Simulation summary

DD-RSH-CAM gives PNO (space group P3_2) a calculated band gap of 8.96 eV.
HSE12s predicts that ZnSiO3 (space group Ibam) has a calculated band gap of 5.79 eV.
HSE03 predicts that LiICl2 (space group R-3m) has a calculated band gap of 2.97 eV.
DFT-r2SCAN gives CaAg2SeTe (space group P3m1) (on the lattice of SrAg2SeTe) a calculated band gap of 0.77 eV.
HISS predicts that kotulskite (PdTe) (space group P6_3/mmc) (-1.5% uniaxial strain along [0001]) has a calculated band gap of 0.00 eV. When unstrained PdTe (P63/mmc) is measured, the band gap is 0 eV (a metal, no gap).
DFT-HSE06 predicts that Ti2Ga (space group P6_3/mmc) has a calculated band gap of 0.00 eV.
DFT-HSE06 predicts that Ag2Ni3Sn2 (space group R-3m) has a calculated band gap of 0.00 eV.
DFT (LDA) predicts that SbSeCl (space group C2/m) (+1% biaxial strain in the (100) plane) has a calculated band gap of 0.72 eV.
DD-r²SCANH gives CsLiS (space group P4/nmm) a calculated band gap of 4.43 eV.
HSE06+D3(BJ) predicts that MoSbBi (space group I4/mmm) (+1.5% biaxial strain in the (001) plane) has a calculated band gap of 0.00 eV.
DFT-r2SCAN gives KNa2Ag3SbP (space group R3m) a calculated band gap of 0.73 eV.
DFT-PBEsol predicts that SrPt3O6 (space group Cmmm) has a calculated band gap of 0.00 eV.
DFT-HSE06 gives Y2TeS (space group P63/mmc) a calculated band gap of 0.00 eV.
TASK predicts that 3R-AgGaO2 has a calculated band gap of 1.66 eV. Experiment gives it a band gap of 2.5 eV (3-layer polytype, powder, diffuse reflectance).
DFT-HSE06 gives CdSiAsN (space group I2_12_12_1) a calculated band gap of 0.00 eV.
rMS-RPBEl gives SnAu2Sb (space group Pm) a calculated band gap of 0.00 eV.